Compound & Symmetry & Case & measured & Functional & Remark & Result \\
\hline
Ni2CN & P4/mmm & on the lattice of V2CN & - & PET-OMat-S (machine-learned potential) & - & minimum optical phonon frequency ω$_{min}$ at the Γ point (imaginary modes negative) -325.4 cm^-1 \\
Na3As & Fm-3m & - & - & r2SCAN & without LO-TO splitting & maximum zone-center phonon frequency (no LO-TO splitting) 184 cm^-1 \\
K4CdAsP & R3m & - & - & r2SCAN+D3(BJ) & - & average volume per atom 36.2 Å^3/atom \\
rubidium hexafluoroplatinate(IV) (Rb$_{2}$PtF$_{6}$) & P$\bar{3}$m1 & sheared by +0.75% between the [11$\bar{2}$0] and [1$\bar{1}$00] axes & - & PBE & - & calculated lowest direct bandgap 2.611 eV \\
tungsten triselenide (WSe$_{3}$) & P4/ncc & - & - & r2SCAN+rVV10 & - & calculated lowest direct bandgap 0.582 eV \\
indium gallium selenide (In$_{3}$GaSe$_{4}$) & P3m1 & -1% uniaxial strain parallel to [11$\bar{2}$0] & - & PBE+D3(BJ) & - & directional harmonic mean hole mass ⟨1/m$_{h}$*⟩⁻¹ 0.146 m₀; E$_{strain}$ 0.639 meV atom⁻¹; axial stress under uniaxial loading (tensile positive) -0.627 GPa \\
yttrium scandium aluminum nitride (YScAl$_{2}$N$_{4}$) & P2/m & (001)-plane biaxial strain: -1.5% & - & LDA & - & E$_{strain}$ 8.136 meV atom⁻¹; mean biaxial stress (tension positive) -8.431 GPa \\
In$_{3}$Al$_{2}$GaSe$_{4}$Te$_{2}$ & - & 2D sheet, +1.5% uniaxial strain along the shortest lattice vector & - & PBE0@PBE & - & IP 6.47 eV \\
NbRhS4 & - & sheet & - & HSE06 & - & IP 6.36 eV \\
Sc-Hf-Fe compound ScHfFe$_{4}$ & F$\bar{4}$3m & - & - & PET-OMat-S (machine-learned potential) & - & ΔH$_{f}$ -0.30 eV atom⁻¹ \\
WMo3S8 & Pmm2 & +1.8% shear strain between [100] and [010] & - & PBE+D3(BJ) & - & minimum optical phonon frequency ω$_{min}$ at the Γ point (imaginary modes negative) 32.78 cm^-1; ε$_{∞}$ (isotropic average) 12.47; long-wavelength index of refraction (isotropic average) 3.531 \\
potassium tantalum niobium oxide (K$_{3}$Ta$_{2}$NbO$_{9}$) & P4/mmm & (110)-plane biaxial strain: -1% & - & MACE-MPA-0 (machine-learned potential) & - & average volume per atom 13.0 Å^3/atom \\
indium gallium aluminum selenide (InGa$_{2}$AlSe$_{6}$) & R3 & - & - & LDA & - & average volume per atom 21.7 Å^3/atom \\
zirconium nitride (Zr$_{3}$N) & R$\bar{3}$c & - & - & PBEsol & - & average volume per atom 17.7 Å^3/atom \\
NiWO4 & P2/c & -0.75% biaxial strain in the (001) plane & unstrained NiWO4 (P2/c): volume = 10.65 Å³/atom (diffraction) & r2SCAN & - & average volume per atom 10.5 Å^3/atom \\
LuAP (LuAlO$_{3}$) & R32 & - & - & PBE & - & ΔH$_{f}$ -3.21 eV atom⁻¹ \\
W3MoGeSi7 & Imm2 & -1.2% biaxial strain in the (001) plane & - & PBEsol & - & largest W–ligand distance in the first coordination shell 2.689 Å; relative change in the (001) interplanar spacing 0.476 % \\
VNbO4 & Cmmm & - & - & PET-OMat-S (machine-learned potential) & - & average volume per atom 11.6 Å^3/atom \\
CdHgBe2S4 & P3m1 & -1.5% uniaxial strain along [0001] & - & PET-OMat-S (machine-learned potential) & - & average volume per atom 20.0 Å^3/atom \\
barium tin oxide (BaSn$_{3}$O$_{4}$) & Cm & - & - & r2SCAN+rVV10 & - & calculated lowest direct bandgap 1.148 eV \\
tungsten molybdenum oxide (WMoO$_{6}$) & Pmm2 & -4.5% (001) biaxial strain, out-of-plane dimension fixed & - & PBEsol & - & ⟨d$_{NN}$⟩ 1.779 Å; shortest center-to-vertex distance in the W coordination polyhedron 1.745 Å; largest W–ligand distance in the first coordination shell 1.844 Å \\
magnesium zinc oxide (Mg$_{3}$ZnO$_{4}$) & Pm$\bar{3}$m & +1.2% uniaxial strain parallel to [111] & - & PET-MAD-S 1.6 (machine-learned potential) & - & E$_{strain}$ 1.394 meV atom⁻¹; axial stress under uniaxial loading (tensile positive) 3.892 GPa \\
BaSrTi2O6 & Fm-3m & +1.5% biaxial strain in the (111) plane & - & PBEsol & - & E$_{strain}$ 5.999 meV atom⁻¹; mean biaxial stress (tension positive) 5.476 GPa \\
Au-Ag-In compound Au$_{2}$AgIn & P3m1 & - & - & MS2 & - & DOS near E$_{F}$ (about ±0.2 eV) 0.237 states/eV per atom; average band velocity magnitude at E$_{F}$ 10.48 10⁵ m/s \\
cadmium tin oxide (CdSnO$_{2}$) & P2$_{1}$/m & - & - & PBE0@PBE & - & calculated energy band gap 1.84 eV \\
CdMnTi2O6 & R3 & +1.5% biaxial strain in the (0001) plane & - & r2SCAN & - & magnetization M 0.50 μ_B/atom \\
GeSiO$_{4}$ & C2 & (001)-plane biaxial strain: +3% & - & rigid-ion Morse (force field) & doubtful & average volume per atom 19.2 Å^3/atom \\
19H-silicon carbide & - & - & a = 3.08, c = 47.85 Å (19H); SiC (6H, P63mc): density = 3.21 g/cm³ (calculated from cell, X-ray) & PBEsol & - & lattice parameter a 3.078 Å; unit-cell parameter c 47.84 Å; volumetric mass density 3.223 g cm⁻³; ⟨d$_{NN}$⟩ 1.885 Å; minimum pair distance r$_{min}$ around Si sites 1.883 Å \\
InNbP$_{2}$Cl$_{2}$ & P2/m & - & - & PBE+D3(BJ) & - & average volume per atom 22.0 Å^3/atom \\
Co-Au-Cu-In compound CoAuCuIn & F$\bar{4}$3m & (110)-plane biaxial strain: -3.6% & - & PBE & - & magnetization M 0.10 μ_B/atom \\
Ti$_{2}$N$_{2}$O & Cmcm & under 4 GPa pressure & - & PBEsol & - & average volume per atom 12.9 Å^3/atom \\
Ni-Ag compound NiAg & P4/mmm & - & - & r2SCAN & - & ΔH$_{f}$ 0.35 eV atom⁻¹ \\